## cubic YRhTe in F-43m, ε_biax = -0.8% in the (111) plane
DFT-LDA results
mean atomic volume: 22 Å^3/atom

## rhombohedral BaSrAgZn in R3m
r2SCAN+D3(BJ)-ATM results
mean atomic volume: 37 Å^3/atom

## orthorhombic La2ScSi2 in Immm
PET-OMAD-S (machine-learned potential) results
mean atomic volume: 25 Å^3/atom

## cubic ordered Ge2.5Si0.5N4 in F-43m, ε_biax = +1.5% in the (111) plane
r2SCAN meta-GGA results
mean atomic volume: 10 Å^3/atom

## orthorhombic Hf3TaN4 in Pmm2, uniaxially strained by +2.25% along [100]
MACE-MPA-0 (machine-learned potential) results
mean atomic volume: 11 Å^3/atom

## trigonal Y2O2Se in P-3m1, uniaxially strained by -2% along [11-20]
r2SCAN meta-GGA results
mean atomic volume: 17 Å^3/atom

## rhombohedral LiY4Zn2Al in R-3m
r2SCAN+D3(BJ) results
mean atomic volume: 23 Å^3/atom

## orthorhombic ZnTa2O6 in Imm2
MACE-MPA-0 (machine-learned potential) results
mean atomic volume: 12 Å^3/atom
experiment: ZnTa2O6 (Pbcn): volume = 11.32 Å³/atom (diffraction)

## tetragonal Ba2CoAgC in P4/mmm, 1.5 GPa
DFT (PBEsol) results
mean atomic volume: 23 Å^3/atom

## cubic SrPb3S4 in Pm-3m
r2SCAN meta-GGA results
mean atomic volume: 27 Å^3/atom

## orthorhombic VIr, uniaxially strained by -1.2% along [010]
PET-OMat-S (machine-learned potential) results
mean atomic volume: 14 Å^3/atom
experiment: unstrained VIr (Cmmm): volume = 13.67 Å³/atom (diffraction)

## rhombohedral CaBi2TiO6 in R3
PBEsol+U results
mean atomic volume: 14 Å^3/atom